{"compound": "Ru₃As₇P₅", "space_group": "P1", "system": "under uniaxial strain of +3% in the [010] direction, other dimensions fixed", "method": "r²SCAN", "remark": "doubtful", "one-third of the trace of the high-frequency dielectric tensor": 18.07, "orientationally averaged refractive index in the long-wavelength limit": 4.251}
{"compound": "Pb₂CdS₂Se", "space_group": "P3̄m1", "method": "GGA-PBEsol", "remark": "doubtful", "one-third of the trace of the high-frequency dielectric tensor": 15.71, "orientationally averaged refractive index in the long-wavelength limit": 3.964}
{"compound": "Cs₃Bi₃Se₅S", "space_group": "Cm", "method": "GGA-PBEsol", "remark": "doubtful", "one-third of the trace of the high-frequency dielectric tensor": 9.044, "orientationally averaged refractive index in the long-wavelength limit": 3.007}
{"compound": "In3GaS2Te4", "space_group": "P1", "method": "GGA-PBEsol", "remark": "doubtful", "one-third of the trace of the high-frequency dielectric tensor": 8.891, "orientationally averaged refractive index in the long-wavelength limit": 2.982}
{"compound": "Ca4PSbO", "space_group": "I4mm", "method": "GGA-PBEsol", "remark": "doubtful", "one-third of the trace of the high-frequency dielectric tensor": 8.678, "orientationally averaged refractive index in the long-wavelength limit": 2.946}
{"compound": "Cd3PBrI2", "space_group": "Pm", "system": "on the lattice of Cd3PClI2", "method": "GGA-PBEsol", "remark": "doubtful", "one-third of the trace of the high-frequency dielectric tensor": 5.575, "orientationally averaged refractive index in the long-wavelength limit": 2.361}
{"compound": "Al5P3As2", "space_group": "Imm2", "method": "GGA-PBEsol", "remark": "doubtful", "one-third of the trace of the high-frequency dielectric tensor": 8.780, "κl,avg (300 K) [W/(m·K)]": 32.87, "isotopically pure lattice thermal conductivity κ_pure at 300 K, averaged over x, y and z [W/(m·K)]": 32.87, "orientationally averaged refractive index in the long-wavelength limit": 2.963}
{"compound": "GaBr₂I", "space_group": "P6₃/mmc", "system": "-1% (112̄0) biaxial strain", "method": "r²SCAN", "one-third of the trace of the high-frequency dielectric tensor": 4.672, "orientationally averaged refractive index in the long-wavelength limit": 2.162}
{"compound": "CsRbK₂O₄", "space_group": "C2", "method": "r²SCAN", "one-third of the trace of the high-frequency dielectric tensor": 2.667, "orientationally averaged refractive index in the long-wavelength limit": 1.633}
{"compound": "KAgF₂", "space_group": "P6₃/mmc", "method": "HLE16", "one-third of the trace of the high-frequency dielectric tensor": 2.026, "orientationally averaged refractive index in the long-wavelength limit": 1.423, "optical birefringence (extraordinary minus ordinary)": -0.006}
{"compound": "Li₂AgPSe₂S₂", "space_group": "Fmm2", "method": "r²SCAN", "one-third of the trace of the high-frequency dielectric tensor": 5.360, "orientationally averaged refractive index in the long-wavelength limit": 2.315}
{"compound": "BaTiO₃", "space_group": "R3̄", "method": "r²SCAN", "one-third of the trace of the high-frequency dielectric tensor": 4.523, "orientationally averaged refractive index in the long-wavelength limit": 2.127, "optical birefringence (extraordinary minus ordinary)": -0.146, "measured": "BaTiO3 (P4mm): refractive index 2.4 (average index), size of the birefringence 0.07 (single crystal); BaTiO3 (tetragonal perovskite, P4mm): electronic permittivity 5.3 (single crystal, ellipsometry)"}
{"compound": "SrS₂", "space_group": "C2/c", "method": "GGA-PBEsol", "remark": "doubtful", "one-third of the trace of the high-frequency dielectric tensor": 6.151, "orientationally averaged refractive index in the long-wavelength limit": 2.480}
{"compound": "K₂NaH₂F", "space_group": "Cm", "system": "-2.4% (001) biaxial strain", "method": "r²SCAN+D3(BJ)", "one-third of the trace of the high-frequency dielectric tensor": 2.434, "orientationally averaged refractive index in the long-wavelength limit": 1.560}
{"compound": "Cd₂SnGeP₄", "space_group": "I4̄", "method": "GGA-PBEsol", "remark": "doubtful", "one-third of the trace of the high-frequency dielectric tensor": 13.00, "orientationally averaged refractive index in the long-wavelength limit": 3.606}
{"compound": "CsMg₄SbBi₂", "space_group": "P4/mmm", "method": "GGA-PBEsol", "remark": "doubtful", "one-third of the trace of the high-frequency dielectric tensor": 10.53, "orientationally averaged refractive index in the long-wavelength limit": 3.244}
{"compound": "RbKPo", "space_group": "I4̄m2", "method": "GGA-PBEsol", "one-third of the trace of the high-frequency dielectric tensor": 3.920, "orientationally averaged refractive index in the long-wavelength limit": 1.980}
{"compound": "CsBe₂Cl₅", "space_group": "C2", "method": "GGA-PBEsol", "one-third of the trace of the high-frequency dielectric tensor": 2.776, "orientationally averaged refractive index in the long-wavelength limit": 1.666}
{"compound": "Ac2PH2Br", "space_group": "P-3m1", "method": "r²SCAN+D3(BJ)-ATM", "one-third of the trace of the high-frequency dielectric tensor": 6.499, "orientationally averaged refractive index in the long-wavelength limit": 2.549}
{"compound": "Li3BrCl2", "space_group": "Imm2", "method": "PBEsol+D3(BJ)", "one-third of the trace of the high-frequency dielectric tensor": 2.620, "orientationally averaged refractive index in the long-wavelength limit": 1.619}
{"compound": "Cs₃RbLi₂P₂", "space_group": "Pm", "system": "[100] axis strained uniaxially by -3%", "method": "r²SCAN+D3(BJ)-ATM", "one-third of the trace of the high-frequency dielectric tensor": 5.450, "orientationally averaged refractive index in the long-wavelength limit": 2.334}
{"compound": "RbAgNa₂SeS", "space_group": "Imm2", "method": "r²SCAN", "remark": "doubtful", "one-third of the trace of the high-frequency dielectric tensor": 5.150, "orientationally averaged refractive index in the long-wavelength limit": 2.269}
{"compound": "MgBe₂ZnSeS₃", "space_group": "Cm", "method": "r²SCAN+D3(BJ)-ATM", "one-third of the trace of the high-frequency dielectric tensor": 4.957, "orientationally averaged refractive index in the long-wavelength limit": 2.226}
{"compound": "MgIn₂HfO₆", "space_group": "R3", "method": "AK13", "one-third of the trace of the high-frequency dielectric tensor": 3.761, "orientationally averaged refractive index in the long-wavelength limit": 1.939, "optical birefringence (extraordinary minus ordinary)": -0.058}